Simulation summary

1. tetragonal SbSr2 (#139): r2SCAN+rVV10 volume 37.1 Å³ per atom; vs experiment: volume = 36.29 Å³/atom (diffraction)
2. orthorhombic Ca5Ge10Lu4 (#65): r²SCAN volume 22.6 Å³ per atom
3. trigonal Re3RuTi5 (#156): r²SCAN volume 15.1 Å³ per atom
4. hexagonal ErNb4Se8 (#194): r2SCAN+rVV10 volume 22.6 Å³ per atom
5. rhombohedral LaLuO2 (#166): r²SCAN volume 15.1 Å³ per atom
6. tetragonal Hg2LaPd5 (#139): r²SCAN volume 18.2 Å³ per atom
7. rhombohedral Be3N3Sc (#148): r²SCAN volume 8.3 Å³ per atom
8. trigonal AsTe2TlZr2 (#164): r2SCAN+rVV10 volume 26.5 Å³ per atom
9. orthorhombic CaIr2Sn (#63): r²SCAN volume 19.8 Å³ per atom
10. hexagonal Al2LaPd3 (#191): r²SCAN volume 18.3 Å³ per atom
11. tetragonal O6RbTi2Y (#123): r2SCAN+rVV10 volume 14.7 Å³ per atom
12. Ge3Se5F2 (P-1): r2SCAN+rVV10 volume 25.4 Å³ per atom
13. tetragonal AlKTe2 (#140): r2SCAN+rVV10 volume 31.7 Å³ per atom
14. monoclinic titanium(II) oxide (#12): r2SCAN+U volume 11.1 Å³ per atom; vs experiment: volume = 10.80 Å³/atom (diffraction)
15. Mo3Ga3Ge2As (C2): r2SCAN+rVV10 volume 14.9 Å³ per atom
16. rhombohedral KS2Tb (#166): B3LYP volume 27.1 Å³ per atom; vs experiment: volume = 25.94 Å³/atom (295 K, diffraction)
17. rutile titanium(IV) oxide: r2SCAN+rVV10 volume 10.3 Å³ per atom; vs experiment: volume = 10.39 Å³/atom (diffraction)
18. monoclinic In3O20Rb2Re5 (#15): r²SCAN volume 18.1 Å³ per atom
19. rhombohedral Re3Sc2V (#166): r²SCAN volume 16.9 Å³ per atom
20. orthorhombic O3PtSr (#61): r²SCAN volume 14.0 Å³ per atom
21. rhombohedral Al6C9Sn2Zr6 (#166), nonmagnetic calculation: r2SCAN+rVV10 volume 13.6 Å³ per atom
22. orthorhombic AgRbS3U (#63): r2SCAN+rVV10 volume 25.7 Å³ per atom; vs experiment: volume = 25.76 Å³/atom (153 K, diffraction)
23. CaScAl3O7 (P21/c): HSE06 volume 13.5 Å³ per atom
24. hexagonal B4GaSc3 (#187): r²SCAN volume 12.5 Å³ per atom
25. Ca2Mo3As3 (P-6m2): r²SCAN volume 21.0 Å³ per atom
26. MgHf(BO3)2 (R-3): r²SCAN volume 9.8 Å³ per atom
27. orthorhombic IrMg2Sr (#63): r²SCAN volume 24.2 Å³ per atom
28. tetragonal BiO3Sr (#86): r²SCAN volume 15.6 Å³ per atom; vs experiment: BiO3Sr (P21/c): volume = 15.38 Å³/atom (diffraction)
29. orthorhombic AsLuO3 (#62): r²SCAN volume 13.3 Å³ per atom
30. tetragonal Hg4NiTi4 (#139): r²SCAN volume 18.8 Å³ per atom
31. orthorhombic Ba3O8 (#65): r2SCAN+rVV10 volume 16.6 Å³ per atom
32. Rb2TeO2F4 (I4/mmm): r2SCAN+rVV10 volume 17.9 Å³ per atom